We ran r2SCAN+U on Mn₄Na₅O₁₀ (P1, No. 1) and found that its maximum on-site magnetic moment is 3.25 μ_B, its net magnetization is 0.00 T and its energetic preference for ferromagnetism over the lowest-lying alternative ordering is -1.8 meV per magnetic atom.

We ran r2SCAN on Zn₂SiO₄-II and found that its volume is 11.3 Å³ per atom. Measurements on Zn2SiO4 (R-3) find a volume of 12.52 Å³/atom (diffraction).

When Ti₃Mn₃Ni₂O₁₂ (R3, No. 146) is calculated with r2SCAN+U, the ΔHf is -2.44 eV atom⁻¹.

We ran r2SCAN on Mn2CoSn3 (Cmmm) and found that its magnetic moment per atom is 1.34 μB/atom.

When Be₂Pt₃La (P6/mmm, No. 191) is calculated with PBEsol, the magnetic moment per atom is 0.00 μB/atom.

We ran HSE06 with 15% exact exchange on half-Heusler SnRhTa (share: 15) and found that its band gap calculated using HSE06 with 15% Hartree–Fock exchange is 1.40 eV.

We ran r2SCAN on SbTe (P-3m1, No. 164) and found that its ΔHf is -0.10 eV atom⁻¹.

We ran HSE06 on FeOF (Pmmn, No. 59) and found that its calculated direct gap Eg^dir is 3.62 eV.

We ran r2SCAN on γ-Ni (spin-restricted) and found that its ΔHf is 0.12 eV atom⁻¹.

When Zn₈Ru₉Ce₂ (R-3m, No. 166) is calculated with r2SCAN, the ΔHf is -0.09 eV atom⁻¹.

When Hf5MoSi4 (P4/m) is calculated with r2SCAN, the volume is 17.2 Å³ per atom.

We ran HSE06 on PtAc₂O₂ (P-3m1, No. 164) and found that its calculated band-gap energy is 1.76 eV.

We ran r2SCAN on Li2Mn3O5 (C2/m) and found that its volume is 9.3 Å³ per atom.

When the (11-21) surface of GaMgLa (P-62m, No. 189) is calculated with r2SCAN, the E_surf is 0.98 J/m2.

We ran HSE06 on PtAg₂Cl₆ (P-31m, No. 162) and found that its calculated band-gap energy is 1.87 eV.

When FeAlO₅P (P2₁/c, No. 14) is calculated with r2SCAN+U, the volume is 12.8 Å³ per atom.